DFT results

KTlPb₂Cl₆ [R3, no. 146], under biaxial strain of +3% in the (101̄0) plane by DFT (r2SCAN) -> c-axis lattice parameter 19.69 Å, crystallographic density Dx 4.232 g/cm³, mean nearest-neighbour (NN) spacing 2.923 Å, shortest K–X distance (X in the first shell) 3.156 Å, longest K–neighbour distance in the first coordination sphere 3.248 Å, strain along the (101̄0) plane normal -3.804 %
BeCdZn₂S₄ [R3m, no. 160] by DFT-PBEsol -> me* 0.20 mₑ
Al₅As₂Sb₃ [Imm2, no. 44] by DFT-PBEsol -> formation energy per atom -0.2 eV atom⁻¹
Co2WAl [P4/mmm] by RPA@r2SCAN -> formation energy per atom -0.2 eV atom⁻¹
K₂SnHfSe₄ [P2/m, no. 10], +3.38% shear, axes [100] and [010] by SOGGA -> total energy per atom referenced to zero strain 3.036 meV per atom, σ_shear 1.064 GPa
Sr₆ZrSe₈ [Fm3̄m, no. 225] by hybrid DFT (HSE06) -> calculated energy band gap 2.8 eV
La₄Sb₃As [Pm3̄m, no. 221] by DFT-PBEsol -> atomic volume 32 A^3/atom
Hf4NiSi [I422] by DFT-PBEsol (remark: without LO-TO splitting) -> highest-frequency Γ mode without LO–TO splitting 353 cm-1
CaRu2Al3 [P4/mmm] by DFT (r2SCAN) (remark: without LO-TO splitting) -> highest-frequency Γ mode without LO–TO splitting 397 cm-1
η-AuSn₄ [Ccce, no. 68], (010) plane strained biaxially by +1.6%, remaining dimensions unchanged by DFT (r2SCAN) -> lowest q = 0 optical phonon frequency ν_opt (minus sign if imaginary) 28.83 cm-1
Ca₂Rh₃Li [R3̄m, no. 166] by hybrid DFT (HSE06) -> formation energy per atom -0.4 eV atom⁻¹
Hg₃Zn₄Te₇ [I4̄m2, no. 119] by DFT (r2SCAN) -> me* 0.05 mₑ
Cs₂NaAlBr₅F [I4mm, no. 107] by RS-DDH -> calculated energy band gap 5.4 eV
Al₄S₄TeSe [Cm, no. 8] by rVV10 -> calculated energy band gap 0.9 eV
InGaAl₂N₄ [P4̄2m, no. 111], (110) plane strained biaxially by +2.4%, remaining dimensions unchanged by WC -> calculated Eg (direct) 1.475 eV
BeMgZn₂S₄ [P4̄2m, no. 111] by hybrid DFT (HSE06) (remark: doubtful: it includes the strain energy of another functional's geometry) -> mixing energy relative to BeZn₃S₄ and BeMg₃S₄ in the P4̄3m structure 5.658 meV per atom
KRbLi2Cd2O4 [Cm] by DFT (r2SCAN) -> average ε∞ 3.695, polarization-averaged long-wavelength refractive index 1.922
Mn₃GaN (manganese gallium nitride) [Pm3̄m, no. 221] by hybrid DFT (HSE06) -> formation energy per atom -0.2 eV atom⁻¹
K₂ScInI₄Br₂ [P1̄, no. 2] by DFT-PBEsol -> bulk modulus K 15 GPa
2H-tungsten diselenide by HSE06+D3 -> atomic volume 20 A^3/atom; vs experiment: volume = 20.15 Å³/atom (diffraction)
Sr2CuO3 [Immm], +2.4% biaxial strain in the (001) plane by optB88-vdW (remark: without LO-TO splitting) -> highest-frequency Γ mode without LO–TO splitting 489 cm-1
Ra₂LaOsO₆ [Fm3̄m, no. 225] by hybrid DFT (HSE06) (remark: not the ground state) -> maximum local spin moment 1.688 μB
B2 PdCu [Pm3̄m, no. 221], under biaxial strain of -0.5% in the (111) plane by DFT (LDA) -> N(E) within ~0.2 eV of EF 0.981 states/eV per atom, ⟨vF⟩ 3.118 10⁵ m/s, total energy per atom referenced to zero strain 0.673 meV per atom, mean biaxial stress (tension positive) -1.898 GPa
Sn3PtO8 [Immm] by DFT (r2SCAN) -> me* 0.34 mₑ
MgSn₄Se₅ [R3̄m, no. 166], under biaxial strain of +1% in the (0001) plane by DFT (LDA) -> atomic volume 25 A^3/atom
Sc₃Pd₂Ni [P4/mmm, no. 123], -3% strain along the [110] axis, no transverse cell relaxation by DFT (LDA) -> N(E) within ~0.2 eV of EF 0.630 states/eV per atom, uniaxial stress (tension positive) -6.218 GPa
Sc₂RuPt [P4/mmm, no. 123] by vdW-DF-cx -> lowest q = 0 optical phonon frequency ν_opt (minus sign if imaginary) 126.1 cm-1
Cs2NaIrCl6 [Fm-3m], +1.6% uniaxial strain along [110], other dimensions held by r2SCANh -> calculated energy band gap 2.8 eV
Pb2SrS3 [Immm] by SOGGA11 -> formation energy per atom -0.9 eV atom⁻¹
In₂B₄As₃Bi₃ [P3m1, no. 156] by PET-OMAD-S (machine-learned potential) (remark: without LO-TO splitting) -> highest-frequency Γ mode without LO–TO splitting 619 cm-1
BaAuGe [P6̄m2, no. 187] by DFT (r2SCAN) -> N(E) within ~0.2 eV of EF 0.818 states/eV per atom, ⟨vF⟩ 3.545 10⁵ m/s, unscreened plasma energy averaged over polarisation directions 4.154 eV, in-plane Drude plasma frequency 4.946 eV, intraband plasma energy for polarisation parallel to the c axis 1.687 eV, ⟨ρλ⟩ (orientational average) 17.20 10⁻¹⁶ Ω m²
YCoAl₂ [Cmcm, no. 63], keeping the YPdAl₂ lattice by PBEsol+DMFT -> largest long-lived d-shell local moment in the paramagnetic state 0.169 μB, highest instantaneous on-site magnetic moment of the d electrons 1.391 μB, quasiparticle mass enhancement 1.177